Crystal, Space group, Theory, Result, experimental value
tetragonal Ga2SnTe, "I-42d, tetragonal", derived from DFT (r2SCAN), r2SCAN mean-field band gap underlying one-shot GW 0.38 eV, -
(NH4)2(HSO4)(H2PO4), P21, derived from diffusion Monte Carlo on cohesion (with LDA's fixed nodes) and from the RPA on formation and cohesion (on r2SCAN's orbitals), RPA underestimation of the cohesive energy 0.21 eV/atom, -
uzonite (As4S5), -, r2SCAN+rVV10, cell volume per atom 25.1 Å^3/atom, volume 25.17 Å³/atom (diffraction)
Hf3RuRh4, Pbam, r2SCAN+DMFT at 600 K with a fixed double counting, magnetic-ion contribution to the states at the poorer edge of the DMFT gap (0 if there is no gap or a wide band sets it) 0.00 %, -